DFT results

corundum-type Ti2O3 (space group R-3c), (0001) surface, 9.3 Å film / DFT (LDA) (remark: doubtful: it includes the strain energy of another functional's geometry) / surface energy: 2.0 J/m2
tetragonal Ni2KSe2(100) surface (space group No. 139), 3.9 Å thick layer / DFT-PBEsol / surface energy: 0.4 J/m2
rhombohedral ordered KCl0.5Br0.5 (space group No. 166), Se-for-Cl substitution, substituted fraction x = 1/7 / HSE06+D3(BJ) / calculated largest energy gap near the Fermi level: 2.845 eV / calculated E_LUMO − E_HOMO: 1.771 eV / total spin moment per cell: 1 μ_B / highest spin moment of any atom: 0.521 μ_B
wurtzite aluminum antimonide(11-20) surface, 4.4 Å thick layer / DFT-r2SCAN / surface energy: 0.5 J/m2
orthorhombic CdBa2As2(100) surface (space group No. 36), 9.1 Å thick layer / DFT-r2SCAN (remark: doubtful: it includes the strain energy of another functional's geometry) / surface energy: 0.8 J/m2
Ti2CN (space group P-3m1) / AM05 / density of electronic states g(E) within roughly 0.2 eV on either side of the Fermi level: 0.438 states/eV per atom / avg. Fermi velocity v_F: 3.690 10⁵ m/s
tetragonal ordered Mg0.5Zn0.5O (space group No. 115), Al-for-Zn substitution, substituted fraction x = 1/8 / DFT-r2SCAN / calculated largest energy gap near the Fermi level: 2.506 eV / calculated E_LUMO − E_HOMO: 0.000 eV; vs measured: Mg0.5Zn0.5O (alloy, P63mc): band gap 4.5 eV (film)
C54 titanium disilicide (space group No. 70), W-for-Ti substitution, substituted fraction x = 1/12 / RPBE (remark: doubtful: it includes the strain energy of another functional's geometry) / substitutional energy: 0.6 eV
orthorhombic cadmium metastannate (CdSnO3) (space group No. 62), (001) facet, 8.2 Å thick layer / DFT-PBE / electron affinity: 5.9 eV
hexagonal tungsten mononitride (WN) (space group No. 194), (10-10) facet, 4.9 Å thick layer / DFT-PBE / density of electronic states g(E) within roughly 0.4 eV on either side of the Fermi level: 0.445 states/eV per atom
trigonal VTa2N3 (space group No. 143), neutral vanadium monovacancy (6-fold site), simulation box of 36 atoms / DFT-r2SCAN / density of electronic states g(E) within roughly 0.4 eV on either side of the Fermi level: 0.212 states/eV per atom
hexagonal ordered NiS0.5Se0.5(11-20) surface (space group No. 187), 7.0 Å thick layer / DFT-PBEsol / surface energy: 0.5 J/m2
rhombohedral HfTi3CN3 (space group No. 160), neutral N on the C site, 32-atom supercell, referenced to the pure elements / DFT-PBE / ΔE_f: -1.6 eV
tetragonal ZrCo2Si2(100) surface (space group No. 139), 3.7 Å thick layer / DFT-PBE (remark: doubtful: it includes the strain energy of another functional's geometry) / surface energy: 2.4 J/m2
Sn2GeSiO8 (space group Cmm2) / DFT-PBE / length of lattice vector a: 6.486 Å / b lattice parameter: 6.502 Å / lattice parameter c: 6.068 Å
CoNiB2 (space group Amm2), C substituting for B (next to 2 B), 12.5% C / DFT-PBEsol / length of lattice vector a: 2.924 Å / b lattice parameter: 2.947 Å / lattice parameter c: 7.133 Å / mean distance between the dopant and its 2 nearest neighbours: 1.668 Å / ΔV_atom/V_atom: -0.310 %
monoclinic ordered Zr0.5Ti0.5O2(010) surface (space group No. 11), 7.7 Å thick layer / DFT-PBEsol / average nearest-neighbor distance: 1.859 Å / slab thickness between the outermost nuclei: 6.224 Å / closest atom–atom distance: 1.797 Å
orthorhombic AgCa (space group No. 63) / PBE+D3(BJ) / density of electronic states g(E) within roughly 0.2 eV on either side of the Fermi level: 0.568 states/eV per atom / avg. Fermi velocity v_F: 5.442 10⁵ m/s
orthorhombic ordered Hf0.5Ti0.5VO4 (space group No. 35), neutral vanadium monovacancy (site 1 of 2), simulation box of 24 atoms / DFT-PBEsol (remark: doubtful) / highest spin moment of any atom: 0.003 μ_B
orthorhombic ordered Mg0.25Zn0.25Cd0.5O (space group No. 38) / DFT-PBEsol / CBM effective mass: 0.10 m₀
marcasite-type ruthenium diantimonide, Sn-for-Sb substitution, 6.25% Sn doping / DFT-PBE / length of lattice vector a: 6.042 Å / b lattice parameter: 6.735 Å / lattice parameter c: 3.222 Å / mean distance between the dopant and its 6 nearest neighbours: 2.913 Å / ΔV_atom/V_atom: 0.238 %
orthorhombic ordered W0.5Mo0.5Ge0.5Si1.5(010) surface (space group No. 38), 9.1 Å thick layer / WC / density of electronic states g(E) within roughly 0.2 eV on either side of the Fermi level: 0.467 states/eV per atom
orthorhombic VTiO4(100) surface (space group No. 65), 13.0 Å thick layer / AM05 / workfunction: 5.5 eV
Na2TaNbO6 (space group R-3), neutral Na-on-Nb antisite, 40-atom cell, from the pure elements / DFT-PBE / ΔE_f: 13.2 eV